Computed values

monoclinic Sc<sub>4</sub>In<sub>3</sub>TlO<sub>8</sub> (space group Pm, No. 6)
functional: DFT (PBEsol)
atomic volume: 16.8 Å³ per atom

orthorhombic Cd<sub>2</sub>Mg<sub>2</sub>S<sub>3</sub>Se (space group Pmmm, No. 47)
functional: HSE03
atomic volume: 19.9 Å³ per atom

monoclinic Sn<sub>3</sub>Si<sub>3</sub>Ge<sub>8</sub> (space group Cm, No. 8)
functional: MACE-MPA-0 (machine-learned potential)
atomic volume: 24.8 Å³ per atom

orthorhombic Cu<sub>6</sub>PdNiRu<sub>2</sub>Co<sub>4</sub> (space group Amm2, No. 38)
functional: MACE-MPA-0 (machine-learned potential)
atomic volume: 12.2 Å³ per atom

Ca3Au6Si5Ge (space group Fmm2)
functional: PET-OMat-S (machine-learned potential)
atomic volume: 19.7 Å³ per atom

tetragonal V<sub>3</sub>Nb<sub>4</sub>TaZr<sub>4</sub>N<sub>4</sub> (space group I4mm, No. 107)
functional: SevenNet-l3i5 (machine-learned potential)
atomic volume: 14.8 Å³ per atom

hexagonal AlMgB<sub>4</sub> (space group P6/mmm, No. 191)
functional: DFT (PBEsol)
atomic volume: 8.9 Å³ per atom

AuRhO2 (space group P63/mmc)
functional: r2SCAN meta-GGA
atomic volume: 12.7 Å³ per atom

hexagonal CuNiLa<sub>2</sub>Ge<sub>2</sub> (space group P-6m2, No. 187)
functional: r²SCAN+rVV10
atomic volume: 21.4 Å³ per atom

cubic Ni<sub>3</sub>MnSe<sub>4</sub> (space group P-43m, No. 215)
functional: DFT (PBEsol)
atomic volume: 18.3 Å³ per atom

monoclinic Bi<sub>5</sub>PbSnBa<sub>4</sub> (space group Pm, No. 6)
functional: HSE06 hybrid DFT
atomic volume: 38.4 Å³ per atom

MgCdSSe (space group Pm)
functional: DFT (PBEsol)
atomic volume: 25.3 Å³ per atom

trigonal Ga<sub>2</sub>AlFe<sub>9</sub> (space group P-3m1, No. 164)
functional: HSE06 hybrid DFT
atomic volume: 13.0 Å³ per atom

BaSi2 (space group P4332)
functional: r2SCAN meta-GGA
atomic volume: 25.5 Å³ per atom
measured: BaSi2 (P-3m1): volume 25.20 Å³/atom (diffraction)

orthorhombic AlCo<sub>3</sub>Rh<sub>3</sub>Nb (space group Amm2, No. 38)
functional: r2SCAN meta-GGA
atomic volume: 12.8 Å³ per atom

triclinic Au<sub>3</sub>LaAs<sub>2</sub> (space group P-1, No. 2)
functional: PET-OMAD-S (machine-learned potential)
atomic volume: 20.9 Å³ per atom

orthorhombic Zn<sub>4</sub>YCa (space group Immm, No. 71)
functional: r²SCAN+SOC
atomic volume: 20.5 Å³ per atom

Ti6VMoC6N2 (space group Pm)
functional: DFT (PBEsol)
atomic volume: 9.6 Å³ per atom

tetragonal lead dioxide (PbO<sub>2</sub>) (space group I4/m, No. 87)
functional: DFT (PBEsol)
atomic volume: 17.6 Å³ per atom
measured: PbO2 (P42/mnm): volume 13.88 Å³/atom (diffraction)

monoclinic Hf<sub>5</sub>Te<sub>6</sub>Se<sub>2</sub> (space group C2/m, No. 12)
functional: DFT (PBEsol)
atomic volume: 26.7 Å³ per atom

monoclinic SrSe<sub>2</sub> (space group C2/c, No. 15)
functional: r2SCAN meta-GGA
atomic volume: 29.4 Å³ per atom

orthorhombic MoHfGe (space group Pnma, No. 62)
functional: SevenNet-0 (machine-learned potential)
atomic volume: 17.4 Å³ per atom

tetragonal Ru<sub>2</sub>La<sub>2</sub>GeSi (space group P4mm, No. 99)
functional: HSE12
atomic volume: 21.8 Å³ per atom

orthorhombic Au<sub>2</sub>Pd<sub>2</sub>Ni<sub>3</sub>La<sub>2</sub> (space group Fmm2, No. 42)
functional: HSE06 hybrid DFT
atomic volume: 17.7 Å³ per atom

triclinic Pb<sub>3</sub>Y<sub>6</sub>GeSi<sub>4</sub> (space group P1, No. 1)
functional: PET-OMAD-S (machine-learned potential)
atomic volume: 23.1 Å³ per atom

monoclinic Al<sub>2</sub>InC (space group C2/m, No. 12)
functional: HSE06 hybrid DFT
atomic volume: 15.9 Å³ per atom

orthorhombic Bi<sub>2</sub>Pd<sub>4</sub>InSb (space group Imm2, No. 44)
functional: N12
atomic volume: 21.1 Å³ per atom

tetragonal Fe<sub>4</sub>YbGe<sub>2</sub> (space group P4<sub>2</sub>/mnm, No. 136)
functional: DFT (PBEsol)
atomic volume: 13.5 Å³ per atom
measured: volume 14.47 Å³/atom (diffraction)

LiSrZnF6 (space group P312)
functional: PET-MAD-S 1.6 (machine-learned potential)
atomic volume: 13.4 Å³ per atom

monoclinic PtCoB<sub>2</sub> (space group C2/m, No. 12)
functional: r2SCAN meta-GGA
atomic volume: 9.3 Å³ per atom

tetragonal CaBa<sub>5</sub> (space group P4/mmm, No. 123)
functional: r2SCAN meta-GGA
atomic volume: 61.2 Å³ per atom

tetragonal CoV<sub>2</sub> (space group I4/mcm, No. 140)
functional: r2SCAN meta-GGA
atomic volume: 12.4 Å³ per atom